| Compound | Space group | Case | Functional | Remark | Computed band gap Eg [eV] | lab value |
|---|---|---|---|---|---|---|
| InAcTe2 | P2_1/m | - | r2SCANh | - | 1.94 | - |
| CrGeF6 | R-3 | - | PBEsol | - | 0.00 | - |
| MnHg3Se4 | P-42m | - | LDA | - | 0.00 | - |
| Rb2Cu2TeSe | Amm2 | - | HISS | - | 2.80 | - |
| Pd5Ag | P4/mmm | - | LDA | - | 0.00 | - |
| PtFeP | P4/nmm | - | PBEsol | - | 0.00 | - |
| MoHf3 | Immm | keeping the Ti3Mo lattice | HSE06 | - | 0.00 | - |
| NiAs-type SnIr | - | - | optB86b-vdW | - | 0.00 | - |
| BaS2 | I4/mcm | - | vdW-DF2 | - | 1.47 | BaS2 (C2/c): band gap 2.7 eV (film, 295 K, optical transmission) |
| Ge3Si2C | P3m1 | -0.5% biaxial strain parallel to (10-10) | SCAN | - | 0.00 | - |
| Al3As2Sb | Imm2 | +4.5% biaxial strain in the (010) plane | LDA | - | 0.61 | - |
| zinc-blende ZnS | F-43m | -2% biaxial strain in the (111) plane | HSE06 | - | 3.43 | unstrained ZnS (zinc blende, F-43m): band gap 3.7 eV |
| TiCaLa2O6 | R-3 | keeping the La2PbTiO6 lattice | HSE12s | - | 4.99 | - |
| Pb2MgSSe2 | P3m1 | - | HSE06 | - | 0.81 | - |
| YMg6Ca | P-6m2 | - | LDA | - | 0.00 | - |
| NiAs-type AlAs | P6_3/mmc | -2.4% biaxial strain parallel to (0001) | HSE06 | - | 0.00 | unstrained AlAs (F-43m): band gap 2.16 eV |
| InCo2Sc | Fm-3m | - | HSE06 | - | 0.00 | - |
| NbW2HfSi4 | Pmm2 | - | HSE06 | - | 0.00 | - |
| Sc2TmO4I | P4/mmm | - | HSE06 | doubtful | 2.62 | - |
| BN | F-43m | - | LMBJ | - | 5.84 | band gap 6.4 eV (zincblende, 300 K) |
| scheelite-type MoPbO4 | - | - | evGW@r2SCAN | - | 4.96 | - |
| AlN | P42/mnm | +1.5% uniaxial strain along [110] | DD-RSH-CAM | - | 5.94 | unstrained AlN (adamantine, P63mc): band gap 6.2 eV (300 K) |
| Ag2Cu2TiTe4 | I-42m | +1.5% biaxial strain in the (001) plane | r2SCAN0 | - | 2.43 | - |
| GeSe | Cmcm | - | HSE06 | - | 0.00 | GeSe (orthorhombic distorted rocksalt, Pnma): band gap 1.1 eV |
| ordered GaP0.6As0.4 | Imm2 | keeping the In5P3As2 lattice | HSE06 | - | 0.21 | unstrained GaP0.6As0.4 (alloy, F-43m): band gap 2.1 eV (300 K) |
| Ge4S2SeTe | P4mm | - | r2SCAN | - | 0.32 | - |
| L10 AuCu | P4/mmm | -1% uniaxial strain along [110] | TPSS | - | 0.00 | - |
| Ga2RhRu | Fm-3m | - | HISS | - | 0.00 | - |
| Sc2La4O9 | P3m1 | keeping the La4Y2O9 lattice | HSE06 | - | 4.57 | - |
| Cu2V3 | I4/mmm | - | HSEsol | - | 0.00 | - |
| RbHI2 | I4/mcm | - | LDA | - | 3.54 | - |
| CuRhNb | I4mm | - | AM05 | - | 0.00 | - |